Computed values

Crystal & Space group & observed & Theory & Volume [Å³ per atom] \\
\hline
Ni$_3$AgZn$_4$ & Cmmm, #65 & - & PBEsol & 12.4 \\
SiO2 & P6222 & volume 13.23 Å³/atom (diffraction) & PBEsol & 13.8 \\
YTh & P4/mmm, #123 & - & r²SCAN & 32.4 \\
Pb$_3$Sn$_2$Se$_2$Te$_3$ & Imm2, #44 & - & PET-OMat-S (machine-learned potential) & 32.4 \\
PtBi$_2$ (platinum dibismuthide) & I4/mmm, #139 & PtBi2 (Pa-3): volume 25.08 Å³/atom (diffraction) & PET-MAD-S 1.6 (machine-learned potential) & 25.7 \\
diamond-cubic Ge & Fd-3m & volume 22.63 Å³/atom (diffraction) & LDA & 21.8 \\
AgLi$_3$ & Fm$\bar{3}$m, #225 & - & PBE & 16.7 \\
Ti$_3$MoSe$_4$Te$_3$S & Pm, #6 & - & PBE+D3(BJ) & 21.6 \\